Computed values

r²SCAN predicts that BaTeO3 [R3m, No. 160] has an εs of 19.1. In the lab, BaTeO3 (phase not stated) shows a static permittivity of 10 (ceramic, microwave frequency).
HSEsol predicts that Rb4LiSn8TeBr19 [P1, No. 1] has an εs of 32.7.
B3LYP gives SrGe3Se4 [R3m, No. 160] an εs of 18.7.
r²SCAN gives La2BeO4 [Pnma] an εs of 15.3.
r2SCAN+U predicts that CaNb2O6 [C2/m, No. 12] has an εs of 15.0. Experimentally, CaNb2O6 (Pbcn) has a static permittivity of 22.8 (298 K, component 11, at 5-500 kHz).
r²SCAN predicts that BeGaHfN3 [Cc, No. 9] has an εs of 12.6.
r2SCAN+rVV10 predicts that Hg3MoO4 [C2/c, No. 15] has an εs of 18.6.
r2SCAN+U gives CaV2O6 [C2/m] an εs of 11.1. In the lab, CaV2O6 (C2/m) shows a static permittivity of 10.2 (powder, microwave dielectric measurement).
r2SCANh predicts that MgW2O7 [P21/m] has an εs of 18.2.
r2SCAN, with HSE06's ε∞ predicts that Gd5Sc3O12 [I2_12_12_1, No. 24] has an εs of 16.7.
r²SCAN gives LuB3O6 [Ibam] an εs of 8.4.
r²SCAN gives MgSiN2 [Pna2_1, No. 33] an εs of 8.9.
PBE0 gives Mg2Ti3O8 [P-1, No. 2] an εs of 24.0.
r2SCAN+rVV10 predicts that RbSb3Se5 [P2_1/c, No. 14] has an εs of 29.7.
r²SCAN gives Na2BiSbSe4 [P21/c] an εs of 46.7.
PBE0 gives Sr2Ta2O7 [Fd-3m] an εs of 103.0.
r²SCAN gives Zr3TiO8 [I-42m, No. 121] an εs of 38.4.
r2SCAN+rVV10 gives Pb2Y3SbTe8 [C2/m, No. 12] an εs of 31.0.
HSEsol predicts that SnTa2MoSe3S3 [P6_3, No. 173] has an εs of 21.0.
HSE06 predicts that CaMo2O7 [P2_1, No. 4] has an εs of 5.8.
r2SCAN+U, with HSE06's ε∞ gives Cu3Nb2O8 [P-1, No. 2] an εs of 15.1. Experiment gives Cu3Nb2O8 (P-1) a static permittivity of 15.1 (polycrystal, 95% dense, Hakki-Coleman microwave resonator).
r2SCANh predicts that ZnAsP [Pna2_1, No. 33] has an εs of 9.8.
r2SCANh gives MgGa(CN2)N [P3m1, No. 156] an εs of 7.9.
r2SCANh predicts that rhombohedral CuScO2 has an εs of 11.6.